{"formula": "1T-tin disulfide", "xc": "PBE+D3(BJ)", "bulk modulus [GPa]": 37, "measured": "bulk modulus 29 GPa (berndtite, single crystal, isothermal, linear P-V fit to 5 GPa, static compression)"}
{"formula": "IrO2 (iridium oxide)", "sg": "P42/mnm", "xc": "DFT (r2SCAN)", "mean atomic volume [Å³ per atom]": 10.6, "measured": "volume 10.68 Å³/atom (diffraction)"}
{"formula": "cubic aluminum phosphide", "xc": "DFT-PBEsol", "average lattice thermal conductivity at 300 K [W/m·K]": 86.45, "average lattice thermal conductivity of the isotopically pure crystal at 300 K [W/m·K]": 86.45, "measured": "thermal conductivity 0.9 W/(cm K) (zincblende)"}
{"formula": "CdAg", "sg": "Pm-3m", "xc": "DFT-PBEsol", "mean atomic volume [Å³ per atom]": 18.1, "measured": "volume 18.46 Å³/atom (diffraction)"}